| formula | space group | case | method | remark | result | measured |
|---|---|---|---|---|---|---|
| In₄NP₃ | P3m1, trigonal | - | PBEsol | - | volume 22.8 Å³ per atom | - |
| La2AlPtGe2 | Pc | - | r²SCAN | - | density of states within about 0.4 eV of the Fermi level 0.548 states/eV per atom; highest zone-centre vibration of the computed cell 347.3 cm⁻¹; energy of mixing from LaAlGe and LaPtGe in the I41md structure 22.02 meV/atom | - |
| ordered PbSe₀.₅Te₀.₅ | Pmm2, orthorhombic | - | r²SCAN | - | computed band gap 0.73 eV | PbSe0.5Te0.5 (alloy, Fm-3m): band gap = 0.3 eV (300 K, optical gap) |
| VMo₂TaS₈ | Pmm2, orthorhombic | shear strain of +1.5% between the [010] and [100] directions | rVV10 | without LO-TO splitting | highest zone-center phonon frequency 403 cm⁻¹ | - |
| CuAg | Pmmn, orthorhombic | - | r2SCAN+SOC | without LO-TO splitting | highest zone-center phonon frequency 200 cm⁻¹ | - |
| LaNiGa3 | I4mm | - | mBEEF | - | volume 18.5 Å³ per atom | - |
| ScFeIn | I4mm, tetragonal | - | r²SCAN | - | density of states within about 0.4 eV of the Fermi level 0.698 states/eV per atom; spin polarisation near the Fermi level -44.25 %; largest spin moment on one atom 2.563 μB | - |
| Cs₂AuScH₆ | Cm, monoclinic | - | r²SCAN | - | volume 22.4 Å³ per atom | - |
| B₃Al₂As₄Sb | R3m, rhombohedral | - | r²SCAN | - | volume 18.2 Å³ per atom | - |
| Pb₅S₂Se₂Te | R3m, rhombohedral | uniaxial ε_[0001] = +2%, ε⊥ = 0 | AM05 | - | computed band gap 0.31 eV | - |
| K₂YBiTe₄ | P2/m, monoclinic | - | B3PW91 | - | computed band gap 2.60 eV | - |
| w-BN | P6₃mc, hexagonal | -1% (11-20) biaxial strain | PET-OMat-S (machine-learned potential) | - | volume 5.9 Å³ per atom | unstrained BN (F-43m): volume = 5.91 Å³/atom (diffraction) |
| NiSn | P6₃/mmc, hexagonal | - | WC | - | lowest optical phonon at the zone centre (negative if imaginary) 145.4 cm⁻¹ | - |
| CoNi2Al3 | P-3m1 | - | r2SCAN+rVV10 | - | density of states within about 0.2 eV of the Fermi level 0.641 states/eV per atom; Drude plasma energy (mean over directions) 5.683 eV; Drude plasma energy (in the basal plane) 5.668 eV; Drude plasma energy (along c) 5.712 eV; resistivity times mean free path, ρλ (mean over directions) 7.865 10⁻¹⁶ Ω m²; resistivity times mean free path, ρλ (in the basal plane) 7.862 10⁻¹⁶ Ω m² | - |
| SrPdP | I41md | -1% uniaxial strain along [100] | PBEsol | - | volume 20.9 Å³ per atom | - |
| ordered CdS₀.₂Te₀.₈ | R3m, rhombohedral | uniaxial ε_[1-100] = +1.6%, ε⊥ = 0 | HSE06 | - | mean distance to the nearest neighbour 2.761 Å; shortest distance from Cd to its first shell of neighbours 2.555 Å; longest distance from Cd to its first shell of neighbours 2.847 Å | - |
| Ag₄Al | Immm, orthorhombic | 10 GPa | AM05 | - | density of states within about 0.2 eV of the Fermi level 0.234 states/eV per atom | - |
| SnZnSe₂ | Pmmn, orthorhombic | - | sX-LDA | - | computed band gap 0.34 eV | - |
| Rb3YCl6 | R-3 | on the lattice of Rb3LaCl6 | HISS | - | lowest optical phonon at the zone centre (negative if imaginary) 48.52 cm⁻¹ | - |
| NaBeP | P6₃/mmc, hexagonal | - | PBEsol | - | mean electronic relative permittivity 7.546; long-wavelength refractive index (mean over directions) 2.747 | - |
| Al2Pd3Zn | P4/mmm | - | r²SCAN | - | formation energy -0.81 eV per atom | - |
| BaZn₂O₃ | Immm, orthorhombic | - | PBEsol | - | bulk modulus 128 GPa | - |
| TiSi2C3 | P3m1 | at 5 GPa | r²SCAN | - | computed smallest direct gap 1.373 eV | - |
| Mg₃SnO | Pm-3m, cubic | - | LAK | - | formation energy -1.04 eV per atom | - |
| CsAuCdSe₂ | Cmme, orthorhombic | - | r²SCAN | - | volume 31.4 Å³ per atom | - |
| Li6Ag2B | Fm-3m | on the lattice of Pd6Ag2B | r²SCAN | - | mean distance to the nearest neighbour 2.273 Å; mean distance from the Li site to its first shell of neighbours 2.104 Å | - |
| Sn2MnO4 | P42/mbc | - | r²SCAN | not the ground state | lowest optical phonon at the zone centre (negative if imaginary) 38.29 cm⁻¹ | - |
| Ir₆Zn₃ZrAl₂ | Immm, orthorhombic | +1.5% (100) biaxial strain | PET-OMat-S (machine-learned potential) | - | energy relative to the unstrained cell 7.148 meV/atom; mean in-plane stress, positive in tension 5.060 GPa | - |
| Zr₃TiFe₂Al₆ | R3m, rhombohedral | - | EAM (force field) | doubtful: it relaxed to a cell whose proportions differ from the given one's by over 8% | volume 16.8 Å³ per atom | - |
| BiP₃O₄F₄ | P1, triclinic | - | rVV10 | - | lowest optical phonon at the zone centre (negative if imaginary) 50.39 cm⁻¹ | - |
| GaSi3C3N | Pm | - | PBEsol | - | volume 10.5 Å³ per atom | - |
| Sr₂CaSbBr₂Cl | P4/mmm, tetragonal | - | PBEsol+D3 | - | hole mass (harmonic mean over directions) 0.278 m_e; shear modulus (Hill average) 19.35 GPa; Young's modulus (Hill average) 48.40 GPa; elastic constant C11 80.70 GPa; elastic constant C12 6.30 GPa; elastic constant C13 6.97 GPa | - |